Calculated properties

With DFT-HSE06, we obtain for cubic barium yttrium tantalate [No. 225] a computed minimum vertical gap between the valence and conduction bands of 5.00 eV. Experiment gives it a band gap of 4.6 eV (powder, diffuse reflectance).

Calculations on hambergite (Be2(BO3)(OH)) with B3LYP yield a computed minimum vertical gap between the valence and conduction bands of 7.90 eV.